Calculated properties

compound, symmetry, system, functional, remark, result, lab value
tantalum dihydride, -, "(111) film, ~10 Å thick, outermost H replaced by N", r²SCAN, -, WF 5.08 eV, -
TiNiAl2, P4/mmm, "(110) surface, 10.0 Å film", DFT-LDA, -, electronic DOS in a window of about ±0.2 eV centered on the Fermi energy 0.775 states/eV per atom, -
(010) KNaTl2O2 surface, #8, 3.5 Å slab, r²SCAN, -, E_surf 0.35 J m-2, -
SrSn2Ge2, -, "(11-20) film, thickness ≈ 10 Å, indices referred to the ordered cell, Pb substituted for the outermost Sn", DFT-LDA, -, electronic DOS in a window of about ±0.2 eV centered on the Fermi energy 0.545 states/eV per atom, -
(001) chromium antimony trisulfide surface, #62, 12.5 Å slab, GGA-PBEsol, -, EA 4.54 eV, -
Nb2WAlC2, #186, "neutral Al on the W site, 48-atom simulation cell, with respect to the elemental phases", OFR2, doubtful: it includes the strain energy of another functional's geometry, formation energy 0.56 eV, -
Si11C, #115, "substitutional Ge impurity at the Si site (site 4 of 6), 1 out of 44", SOGGA, doubtful: it includes the strain energy of another functional's geometry, ΔE_sub 0.08 eV, -
Sr2CaAsPO8, R3m, -, r²SCAN, doubtful: the cell and its end members may not have kept one structure, "E_mix (ref. Sr2CaP2O8 and Sr2CaAs2O8, both R-3m) 9.556 meV per atom", -
CoMnO3, #148, "neutral Mn monovacancy, 40-atom simulation cell, with respect to the elemental phases", r2SCAN+rVV10, doubtful: it includes the strain energy of another functional's geometry, formation energy 6.42 eV, -
Ca4IrO6, R-3c, -, TASK, -, highest spin magnetic moment among all atomic sites 0.617 μB, "ordered moment = 0.42 μB (for Ir, taking the moments' arrangement from a calculation, at 4 K, by neutron diffraction, on a powder)"
MgV4AlC2, P-6m2, "(11-20) surface, 7.3 Å film", DFT-LDA, doubtful: it includes the strain energy of another functional's geometry, E_surf 3.00 J m-2, -
Ti3GaC, #65, -, BEEF-vdW, -, electronic DOS in a window of about ±0.4 eV centered on the Fermi energy 0.702 states/eV per atom, -
In4Ga4SeTe7, #6, "neutral In on the Ga site (site 2 of 4), 32-atom simulation cell, with respect to the elemental phases", r2SCAN+D3(BJ), -, formation energy -0.07 eV, -
BaCaBiBr, #166, -, GGA-PBEsol, -, bulk modulus 29 GPa, -
InAl3P4, #115, "substitutional Sn impurity at the In site, 1 out of 4", GGA-PBEsol, -, ΔE_sub 1.16 eV, -
NiIn6Bi2, #189, -, r2SCAN+rVV10, -, V/N 25.3 Å3/atom, -